Simulation summary

revTPSS predicts that LaZnAlGaGe (P4mm, No. 99) (periodic 1/1 multilayer) has an electronic DOS in a window of about ±0.4 eV centered on the Fermi energy of 0.439 states/eV per atom. r2SCAN+D3(BJ) predicts that NbPtSe₃Te (P3m1, No. 156) has an electronic DOS in a window of about ±0.4 eV centered on the Fermi energy of 0.343 states/eV per atom. r2SCAN+rVV10 predicts that TiNiPt₂Ga₂ (Amm2, No. 38) has an electronic DOS in a window of about ±0.4 eV centered on the Fermi energy of 0.626 states/eV per atom. rVV10+SOC gives YbPdPtPb (P4/mmm, No. 123) (periodic 1/1 multilayer) an electronic DOS in a window of about ±0.4 eV centered on the Fermi energy of 2.816 states/eV per atom. GGA-PBEsol gives Ca₂Pd₂In (Immm, No. 71) an electronic DOS in a window of about ±0.4 eV centered on the Fermi energy of 0.531 states/eV per atom. r2SCAN+rVV10 predicts that BaSrAu₃Al₄As (Pmm2, No. 25) (periodic 1/1 multilayer) has an electronic DOS in a window of about ±0.4 eV centered on the Fermi energy of 0.444 states/eV per atom. WC predicts that PdAg₂Se (Cmcm, No. 63) has an electronic DOS in a window of about ±0.4 eV centered on the Fermi energy of 0.189 states/eV per atom. MS2 gives ScNi₄Zn (F4̄3m, No. 216) an electronic DOS in a window of about ±0.4 eV centered on the Fermi energy of 0.657 states/eV per atom. LDA predicts that HfRh₂AsP (P3m1, No. 156) (periodic 1/1 multilayer) has an electronic DOS in a window of about ±0.4 eV centered on the Fermi energy of 0.531 states/eV per atom. rMS-RPBEl predicts that Mn₂VSi (F4̄3m, No. 216) has an electronic DOS in a window of about ±0.4 eV centered on the Fermi energy of 0.714 states/eV per atom, a spin polarisation in the vicinity of the Fermi level of 25.83 % and a maximum spin magnetic moment on a single atom of 2.330 μB. In experiments on MnRu2Sb (Fm-3m), the ordered moment is 4.4 μB (for Mn, neutron diffraction). GGA-PBEsol predicts that MnRu₂Sb (P4/mmm, No. 123) has an electronic DOS in a window of about ±0.4 eV centered on the Fermi energy of 0.586 states/eV per atom, a spin polarisation in the vicinity of the Fermi level of 63.66 % and a maximum spin magnetic moment on a single atom of 3.411 μB. WC gives BaNi3 (R-3m) an electronic DOS in a window of about ±0.4 eV centered on the Fermi energy of 1.160 states/eV per atom. GGA-PBEsol predicts that Zr₂PdAuGa₂ (P3̄m1, No. 164) (periodic 2/2 multilayer) has an electronic DOS in a window of about ±0.4 eV centered on the Fermi energy of 0.553 states/eV per atom, a modulus of rigidity (Hill average) of 61.54 GPa, a Young's modulus E in the Hill approximation of 161.1 GPa, a Hill-averaged Poisson ratio of 0.309, a longitudinal wave velocity of the polycrystalline aggregate of 4.701 km/s and a transverse sound velocity vt of the polycrystalline aggregate of 2.474 km/s. In the lab, ZrC (Fm-3m) shows a shear modulus of 162 GPa, a Young's modulus of 395 GPa (298 K), a C11 of 472 GPa (cubic, single crystal, 298 K), a C12 of 98.7 GPa (rock salt, single crystal) and a C44 of 160 GPa (roughly, at room temperature, from phonon dispersion curves). r²SCAN predicts that rock-salt ZrC has an electronic DOS in a window of about ±0.4 eV centered on the Fermi energy of 0.142 states/eV per atom, a modulus of rigidity (Hill average) of 171.6 GPa, a Young's modulus E in the Hill approximation of 412.6 GPa, an elastic stiffness constant C11 of 473.4 GPa, an elastic stiffness constant C12 of 109.4 GPa and an elastic stiffness constant C44 of 165.0 GPa. GGA-PBEsol gives Al₃SbTe₂ (I4/mmm, No. 139) an electronic DOS in a window of about ±0.4 eV centered on the Fermi energy of 0.301 states/eV per atom. WC gives PdPtSe4 (Pca21) (2 + 2 superlattice) an electronic DOS in a window of about ±0.4 eV centered on the Fermi energy of 0.589 states/eV per atom.